* silver (Fm-3m, cubic), neutral H_i defect, supercell size: 27 atoms, reference: pure elements: LDA (remark: doubtful: it includes the strain energy of another functional's geometry) formation energy -0.02 eV
* TiPtSe2Te2 (Pm, monoclinic), neutral V_Ti defect, supercell size: 24 atoms, reference: pure elements: r2SCAN+rVV10 (remark: doubtful: it includes the strain energy of another functional's geometry) formation energy 3.94 eV
* YScCl6 (R3, rhombohedral): PBE+D3(BJ) lowest zone-center optical phonon frequency (negative if imaginary) 61.85 cm-1
* calcium chloride (R-3m, rhombohedral), freestanding sheet, 1 monolayer: rev-vdW-DF2 ionization potential (IP) 8.35 eV
* Ca3Cu2O4Cl2 (I4/mmm), (101) surface, 3.8 Å film: PBE specific surface energy 0.68 J m⁻²
* BaCoO2 (P3_121, trigonal): r2SCAN density of states N(E) averaged over approximately EF ± 0.4 eV 0.326 states/eV per atom, spin polarization near the Fermi level -99.54 %, maximum local spin moment 2.282 Bohr magnetons
* Y2ScGaN4(11-20) surface (R3m, rhombohedral), d_slab = 6.6 Å: r2SCAN+rVV10 specific surface energy 2.10 J m⁻²
* Ta3Nb3Fe7 (R3m, rhombohedral): PBEsol formation energy from the elements -0.21 eV per atom
* SnCl4 (P2/c): PBE+D3(BJ) (remark: doubtful) average volume per atom 27.2 A^3/atom
* tantalum pentoxide(010) surface (Cmmm, orthorhombic), d_slab = 13.1 Å: PBEsol conduction band minimum below the vacuum level 4.80 eV; vs measured: Ta2O5 (phase not stated): electron affinity 3.3 eV
* ZrGeO4 (Cmmm): PBE electron band mass 0.38 m_e
* AlGaZnO4 (R3m, rhombohedral), N_O defect (next to 3 Ga), x_N = 25%: mBJ net magnetic moment of the simulation cell (spin only) 1 Bohr magnetons, maximum local spin moment 0.601 Bohr magnetons
* Y3In2Al3N8 (Cm, monoclinic): PBE (remark: doubtful: it includes the strain energy of another functional's geometry) formation energy from the elements -0.82 eV per atom
* MgCuAl2 (Cmcm): r2SCAN average volume per atom 16.2 A^3/atom; vs measured: volume 16.55 Å³/atom (diffraction)
* Al2Cu(11-20) surface (P-3m1, trigonal), d_slab = 7.1 Å: PBEsol work function Φ 4.25 eV
* tungsten, slab cut parallel to the (110) plane, ≈9 Å thick, W → Ta substitution at the outermost W sites: LDA calculated VBM–CBM gap 0.00 eV
* diamond cubic Si (Fd-3m): LDA average volume per atom 20.0 A^3/atom; vs measured: volume 20.02 Å³/atom (300 K, diffraction)
* MoSSe (P-6m2, hexagonal), neutral V_Mo defect (next to 6 Se), 24-atom supercell: PBE+D3(BJ) mean radial shift ⟨Δr⟩ of the defect's first neighbours (negative if inward) -0.090 Å, largest displacement of a host atom 0.092 Å
* Cr2In (I4/mmm), (101) surface, 8.6 Å film: LDA work function Φ 3.99 eV
* ordered Mg0.75Cd0.25O (P3m1, trigonal): SevenNet-0 (machine-learned potential) average volume per atom 13.4 A^3/atom
* Li2GaAlO4 (C222_1, orthorhombic): PBEsol VRH shear modulus G 44.31 GPa, VRH-averaged elastic modulus E 114.6 GPa
* Sr2HfTiO6 (I4/m, tetragonal): PBEsol (remark: without LO-TO splitting) ω_max(Γ) 823 cm-1
* HfTa2Nb3N6 (Pm, monoclinic): LAK density of states N(E) averaged over approximately EF ± 0.4 eV 0.265 states/eV per atom
* Cd6S3TeSe2(10-10) surface (P31m, trigonal), d_slab = 6.5 Å: PBE ionization potential (IP) 5.79 eV
* TiNbGe2Si2(100) surface (C2, monoclinic), d_slab = 6.5 Å: PBEsol work function Φ 4.34 eV
* CdMgZnO3 (P1, triclinic): r2SCAN electron band mass 0.24 m_e
* glaserite-type K3NaSe2O8, substitutional vanadium impurity at the Se site, on 1 of 6 sublattice sites: PBEsol calculated largest gap near EF 3.728 eV, calculated occupied-unoccupied gap 0.000 eV
* orthorhombic silicon phosphide, freestanding sheet, 2L: LAK directionally averaged hole effective mass (harmonic mean) 2.436 m_e
* SiC (Pmma), (100) surface, 7.5 Å film: r2SCAN work function Φ 4.67 eV; vs measured: SiC (6H, P63mc): work function 4.7 eV (300 K, n-type)
* RhPtAl2(110) surface (P4/mmm, tetragonal), d_slab = 11.0 Å: r2SCAN (remark: doubtful: it includes the strain energy of another functional's geometry) specific surface energy 1.34 J m⁻²
* hafnium silicate (F-43m, cubic): PBEsol formation energy from the elements -3.10 eV per atom; vs measured: HfSiO4 (hafnon (zircon structure), I41/amd): formation enthalpy -2050.6 kJ/mol (298 K, drop solution calorimetry)
* half-Heusler ScPdSb (F-43m, cubic), neutral V_Sc defect, 24-atom supercell: LAK calculated largest gap near EF 0.512 eV, calculated occupied-unoccupied gap 0.000 eV; vs measured: undoped ScPdSb (F-43m): band gap 0.23 eV